Simulation summary

YCrNi4 (space group F-43m) was studied in DFT (PBEsol), where its magnetic moment equals 0.85 μB per atom.
Zn3STe2 (space group No. 156) (uniaxial [1-100] strain of +1%, laterally clamped) was studied in DFT-LDA (remark: doubtful: the gap is so narrow that the bands may be crossed or inverted), where its calculated Eg equals 0.10 eV.
Ga2La (space group No. 191) (uniaxial strain ∥ [1-100]: -2%) was studied in SG4, where its mean atomic volume equals 22.8 Å³/atom. In experiments on unstrained Ga2La (P6/mmm), the volume is 23.79 Å³/atom (diffraction).
RuMoTa4C2N4 (space group No. 8) (+1% isotropic strain within the (001) plane) was studied in HSE06 hybrid DFT, where its electronic density of states near the Fermi level (within about 0.4 eV) equals 0.260 states/eV per atom.
Within MEAM (force field), 3C-SiC (space group F-43m) (-1% biaxial strain in the (111) plane) is found to have a strain energy per atom of 2.991 meV/atom and a mean in-plane normal stress in the tension-positive convention of -4.678 GPa.
Within rVV10, C2H6IAs (space group Pbca) is found to have a formation enthalpy of -0.22 eV/atom.
TiPt3Li2 (space group Cmmm) was studied in rev-vdW-DF2, where its calculated Eg equals 0.00 eV.
CrTi2N3 (space group No. 139) (-2.25% isotropic strain within the (001) plane) was studied in DFT (PBEsol), where its strain energy per atom equals 21.60 meV/atom and its mean in-plane normal stress in the tension-positive convention equals -17.59 GPa.